DFT results

We ran GAM on the (010) LiNaTe surface in Pnma (11.4 Å film) and found that its calculated bandgap is 1.7 eV. We ran HSE06+D3(BJ) on a nanosheet of PtTe2 in P63mc (1 layer) and found that its calculated bandgap is 1.1 eV. When PtTe2 (layered 1T, P-3m1) is measured, the band gap is 0.5 eV (monolayer, scanning tunneling spectroscopy). When Ru8Sc2Ta5V in I4/mmm is calculated with PBEsol, the calculated bandgap is 0.0 eV. When C3Si2Ti in Imm2 is calculated with HSE03, the calculated bandgap is 1.7 eV.